According to PBEsol+SOC, lutetium gallium oxide (Lu$_{3}$GaO) in Pm$\bar{3}$m has an average DOS within approximately ±0.2 eV of the Fermi level of 0.576 states/eV per atom.
According to BEEF-vdW, intermetallic Cr$_{3}$W$_{2}$ in C2/m has an average DOS within approximately ±0.2 eV of the Fermi level of 0.689 states/eV per atom.
At the MGGAC level, Co2FeSi in Fm-3m shows an average DOS within approximately ±0.2 eV of the Fermi level of 0.168 states/eV per atom, a ⟨v$_{F}$⟩ of 9.347 10⁵ m/s, a spin polarisation of the electronic states near the Fermi level of 66.56 % and a maximum spin magnetic moment on a single atom of 3.128 Bohr magnetons. Experiment gives it an ordered moment of 2.6 μB (L2_1 full Heusler, for Fe, 300 K, XMCD at L2).
At the PBEsol level, Nb2Mn in I4/mmm shows an average DOS within approximately ±0.2 eV of the Fermi level of 0.543 states/eV per atom, a ⟨v$_{F}$⟩ of 5.660 10⁵ m/s, a Voigt–Reuss–Hill shear modulus of 70.65 GPa, a Young's modulus (Voigt–Reuss–Hill average) of 191.2 GPa, an elastic stiffness coefficient c$_{11}$ of 347.9 GPa and an elastic stiffness coefficient c$_{12}$ of 157.3 GPa.
According to PBEsol, intermetallic Zr$_{3}$Al$_{2}$ in P4/mbm (at 10 GPa) has an average DOS within approximately ±0.2 eV of the Fermi level of 0.885 states/eV per atom.
At the AM05 level, intermetallic Ti$_{2}$TaAl$_{3}$ in Cmmm (-3.6% uniaxial strain along [100]) shows an average DOS within approximately ±0.2 eV of the Fermi level of 0.704 states/eV per atom.
According to r2SCAN, intermetallic Mn$_{3}$Co$_{5}$ in Pmm2 (+3% biaxial strain in the (001) plane) has an average DOS within approximately ±0.2 eV of the Fermi level of 0.964 states/eV per atom, a spin polarisation of the electronic states near the Fermi level of -18.70 % and a maximum spin magnetic moment on a single atom of 3.224 Bohr magnetons.
At the BEEF-vdW level, CrB-type YGe shows an average DOS within approximately ±0.2 eV of the Fermi level of 0.519 states/eV per atom and a ⟨v$_{F}$⟩ of 4.633 10⁵ m/s.
According to optB88-vdW, intermetallic Mn$_{5}$Pd in P$\bar{6}$2m has an average DOS within approximately ±0.2 eV of the Fermi level of 1.438 states/eV per atom.
According to r2SCAN, B2 plutonium monosulfide has an average DOS within approximately ±0.2 eV of the Fermi level of 0.719 states/eV per atom, a ⟨v$_{F}$⟩ of 2.335 10⁵ m/s, a spin polarisation of the electronic states near the Fermi level of 93.13 %, a Voigt–Reuss–Hill shear modulus of 45.60 GPa, a Young's modulus (Voigt–Reuss–Hill average) of 117.1 GPa and an elastic stiffness coefficient c$_{11}$ of 151.2 GPa.
At the PBEsol level, tantalum vanadium chromium nitride (TaV$_{2}$CrN$_{4}$) in R3m (remark: doubtful) shows an average DOS within approximately ±0.2 eV of the Fermi level of 0.547 states/eV per atom, a spin polarisation of the electronic states near the Fermi level of -22.64 % and a maximum spin magnetic moment on a single atom of 1.754 Bohr magnetons.
At the r2SCAN+SOC level, intermetallic NiAgCu$_{6}$ in Pmm2 (+1% biaxial strain in the (010) plane) shows an average DOS within approximately ±0.2 eV of the Fermi level of 0.380 states/eV per atom.
At the PBEsol level, intermetallic Pd$_{5}$Ag in P4/mmm shows an average DOS within approximately ±0.2 eV of the Fermi level of 1.707 states/eV per atom.
At the PBEsol level, triiron aluminide in I4/mmm shows an average DOS within approximately ±0.2 eV of the Fermi level of 0.905 states/eV per atom, a spin polarisation of the electronic states near the Fermi level of -40.75 % and a maximum spin magnetic moment on a single atom of 2.311 Bohr magnetons. Experimentally, Fe3Al (ordered bcc, Fm-3m) has an ordered moment of 2.14 μB (for Fe, Fe site with eight Fe neighbours).
According to rVV10, intermetallic AuSnBi in I4mm (on the lattice of AgSnBi) (remark: doubtful) has an average DOS within approximately ±0.2 eV of the Fermi level of 0.495 states/eV per atom and a ⟨v$_{F}$⟩ of 7.637 10⁵ m/s.
According to r2SCAN, GeSn$_{8}$C in Cm has an average DOS within approximately ±0.2 eV of the Fermi level of 0.095 states/eV per atom.
At the HSE06 level, IrAg2CuAl4 in P3m1 (+1% biaxial strain in the (0001) plane) shows an average DOS within approximately ±0.2 eV of the Fermi level of 0.190 states/eV per atom.
According to r2SCAN, intermetallic NbAu$_{3}$ in Pmmn has an average DOS within approximately ±0.2 eV of the Fermi level of 0.354 states/eV per atom, a Voigt–Reuss–Hill shear modulus of 60.04 GPa, a Young's modulus (Voigt–Reuss–Hill average) of 162.3 GPa, a Poisson's ratio (Voigt–Reuss–Hill average) of 0.351, a longitudinal acoustic velocity (polycrystalline average) of 4.003 km s⁻¹ and a polycrystalline transverse sound velocity of 1.917 km s⁻¹.
According to r2SCAN, intermetallic TiFe$_{4}$Zn in F$\bar{4}$3m (+1.6% biaxial strain in the (110) plane) (remark: doubtful) has an average DOS within approximately ±0.2 eV of the Fermi level of 0.759 states/eV per atom, a spin polarisation of the electronic states near the Fermi level of -39.41 % and a maximum spin magnetic moment on a single atom of 2.166 Bohr magnetons.
According to r2SCAN, indium gallium selenide (InGa$_{2}$Se$_{4}$) in P$\bar{4}$2m has an average DOS within approximately ±0.2 eV of the Fermi level of 0.324 states/eV per atom.
At the TPSS level, Ti2GeN in P63/mmc (+2.25% shear strain between [0001] and [1-100]) shows an average DOS within approximately ±0.2 eV of the Fermi level of 0.533 states/eV per atom.
According to PBEsol, Cd$_{3}$SeTe$_{2}$ in P$\bar{3}$m1 has an average DOS within approximately ±0.2 eV of the Fermi level of 0.386 states/eV per atom, a Voigt–Reuss–Hill shear modulus of 24.61 GPa, a Young's modulus (Voigt–Reuss–Hill average) of 65.01 GPa, a Poisson's ratio (Voigt–Reuss–Hill average) of 0.321, a longitudinal acoustic velocity (polycrystalline average) of 3.580 km s⁻¹ and a polycrystalline transverse sound velocity of 1.838 km s⁻¹.
According to PBEsol, intermetallic Fe$_{7}$Ni in Cmmm (+3.6% biaxial strain in the (001) plane) has an average DOS within approximately ±0.2 eV of the Fermi level of 1.007 states/eV per atom, a spin polarisation of the electronic states near the Fermi level of 8.72 %, a maximum spin magnetic moment on a single atom of 2.473 Bohr magnetons and an average in-plane normal stress (+ tensile, − compressive) of 10.57 GPa.
At the PBEsol level, Ge$_{3}$Si$_{4}$C$_{3}$ in Cm (at 8 GPa) (remark: doubtful: the k-mesh, or the interpolation on it, may be too coarse) shows an average DOS within approximately ±0.2 eV of the Fermi level of 0.125 states/eV per atom.
According to r2SCAN+SOC, intermetallic SrMgPd$_{2}$Zn in I$\bar{4}$m2 has an average DOS within approximately ±0.2 eV of the Fermi level of 0.347 states/eV per atom.
According to PBEsol, intermetallic Nb$_{3}$In in Pm$\bar{3}$n (+1% biaxial strain in the (001) plane) has an average DOS within approximately ±0.2 eV of the Fermi level of 1.552 states/eV per atom, an energy difference ΔE with respect to the unstrained lattice of 2.355 meV/atom and an average in-plane normal stress (+ tensile, − compressive) of 2.412 GPa.
According to OFR2, TaPtS2Se2 in P2/m has an average DOS within approximately ±0.2 eV of the Fermi level of 0.522 states/eV per atom.
At the optPBE-vdW level, barium palladium arsenide (BaPd$_{2}$As$_{2}$) in C2/m (at 3 GPa) (remark: doubtful) shows an average DOS within approximately ±0.2 eV of the Fermi level of 0.482 states/eV per atom.
According to r2SCAN, iridium rhodium silicide (IrRhSi$_{2}$) in P2$_{1}$/m (+0.5% biaxial strain in the (010) plane) (remark: doubtful: the average over energy may be far from the value at the Fermi level itself, and can even change the other way) has an average DOS within approximately ±0.2 eV of the Fermi level of 0.309 states/eV per atom.
According to TM, sodium copper lanthanum antimonide (NaCu$_{2}$LaSb$_{2}$) in P$\bar{3}$m1 has an average DOS within approximately ±0.2 eV of the Fermi level of 0.144 states/eV per atom.
According to vdW-DF-cx, rhenium germanide (Re$_{3}$Ge) in I4/mmm (on the lattice of Mn3Ge) has an average DOS within approximately ±0.2 eV of the Fermi level of 0.822 states/eV per atom and a ⟨v$_{F}$⟩ of 5.302 10⁵ m/s.
At the rVV10 level, LuIBr in P2$_{1}$/m shows an average DOS within approximately ±0.2 eV of the Fermi level of 0.666 states/eV per atom.